DFT results

Compound & Symmetry & System & Theory & Remark & Result & lab value \\
\hline
SnGeO4 & Pmn21 & - & RPBE & doubtful: it includes the strain energy of another functional's geometry & formation energy -1.39 eV per atom & - \\
monoclinic ordered In$_{0.5}$Al$_{1.5}$O$_{3}$ & Cm & biaxial ε$_{∥}$ = -1%, (001) plane & PBE & - & hole mass (harmonic mean over directions) 2.724 m_e; energy relative to the unstrained cell 2.188 meV/atom; mean in-plane stress, positive in tension -3.236 GPa & - \\
monoclinic Y$_{2}$ScInN$_{4}$ & P2/m & biaxial ε$_{∥}$ = -0.8%, (001) plane & LDA & - & electron effective mass 0.24 electron masses & - \\
monoclinic SnGeS$_{2}$Se$_{2}$ & Pm & +0.8% strain applied along the [001] axis & PBE+D3(BJ) & - & calculated smallest direct gap 0.403 eV & - \\
luzonite-type Ga$_{0.75}$Al$_{0.25}$As & - & at p = 4 GPa & rSCAN & - & volume 21.7 Å³ per atom & - \\
rhombohedral ordered Mg$_{0.5}$Zn$_{0.5}$O & R$\bar{3}$m & +2.4% strain applied along the [0001] axis & rigid-ion Morse (force field) & - & energy relative to the unstrained cell 4.717 meV/atom; uniaxial stress, positive in tension 6.861 GPa & - \\
Pd2RuPtSi8 (palladium ruthenium platinum silicide) & Pmm2 & - & revPBE & doubtful: it includes the strain energy of another functional's geometry & formation energy -0.26 eV per atom & - \\
trigonal PbGeBr$_{6}$ & P312 & - & HSE06 & - & calculated smallest direct gap 2.244 eV & - \\
tetragonal niobium nitride & I4$_{1}$md & - & PBEsol & - & volume 10.7 Å³ per atom & NbN (Fm-3m): volume = 10.47 Å³/atom (diffraction) \\
orthorhombic manganese sulfide & Cmc2$_{1}$ & under +3% shear between [100] and [010] & PBEsol & doubtful & hole mass (harmonic mean over directions) 1.231 m_e & - \\
Al2B4N3As3 & Amm2 & - & LDA & - & formation energy -0.15 eV per atom & - \\
orthorhombic Sr$_{2}$ZrTiO$_{6}$ & Pmm2 & at p = 8 GPa & PET-OMat-S (machine-learned potential) & - & volume 12.9 Å³ per atom & - \\
PdAuAl4 & R-3m & at 2.5 GPa & PBE & - & lattice constant a 4.205 Å; lattice constant c 20.73 Å; density 6.455 g/cm³; mean distance to the nearest neighbour 2.547 Å; shortest distance from Al to its first shell of neighbours 2.521 Å; longest distance from Al to its first shell of neighbours 2.970 Å & - \\
orthorhombic ordered In$_{0.5}$Ga$_{0.5}$N & Pna2$_{1}$ & - & r²SCAN & doubtful: it includes the strain energy of another functional's geometry & energy relative to the P-6m2 structure -314.0 meV/atom & - \\
trigonal CaCd$_{2}$As$_{2}$ & P$\bar{3}$m1 & - & PBE+D3 & without LO-TO splitting & highest zone-center phonon 194 cm⁻¹ & - \\
orthorhombic Ag$_{5}$In$_{3}$Sb$_{4}$ & Pmm2 & biaxial ε$_{∥}$ = +0.8%, (001) plane & PBEsol & - & density of states within about 0.4 eV of the Fermi level 0.379 states/eV per atom; energy relative to the unstrained cell 0.672 meV/atom; mean in-plane stress, positive in tension 0.544 GPa & - \\
rhombohedral LaYGa$_{2}$O$_{6}$ & R32 & +1% strain applied along the [0001] axis & PBEsol & - & mean transverse strain -0.219 % & - \\
trigonal WMoS$_{2}$Se$_{2}$ & P$\bar{3}$m1 & - & r2SCAN+D3(BJ) & - & lattice constant a 3.233 Å; lattice constant c 25.42 Å; density 7.242 g/cm³; mean distance to the nearest neighbour 2.447 Å; shortest distance from Mo to its first shell of neighbours 2.408 Å; longest distance from Mo to its first shell of neighbours 2.519 Å & - \\
TiMo$_{3}$S$_{6}$Se$_{2}$ & - & ultrathin sheet, +3% in-plane biaxial strain & HSE06 & doubtful: the step to a band edge, which was taken from another method's bands, may not hold here & ionization energy 6.29 eV & - \\
hexagonal TaWSe$_{2}$Te$_{2}$ & P$\bar{6}$m2 & biaxial ε$_{∥}$ = +1.5%, (0001) plane & PBE+D3(BJ) & - & density of states within about 0.2 eV of the Fermi level 0.794 states/eV per atom; energy relative to the unstrained cell 2.169 meV/atom; mean in-plane stress, positive in tension 1.127 GPa & - \\
Hf4ZrN5 & I4/mmm & - & PBEsol & - & volume 11.5 Å³ per atom & - \\
InGaPAs & R3m & - & LDA & - & lowest optical phonon at the zone centre (negative if imaginary) 54.69 cm⁻¹ & - \\
trigonal BeCd$_{3}$S$_{2}$Se$_{2}$ & P3m1 & - & PBEsol & without LO-TO splitting & highest zone-center phonon 575 cm⁻¹ & - \\
tetragonal Li$_{2}$FeTe$_{2}$ & P$\bar{4}$m2 & biaxial ε$_{∥}$ = -0.5%, (001) plane & PBE & not the ground state & strain normal to the (001) plane 0.478 % & - \\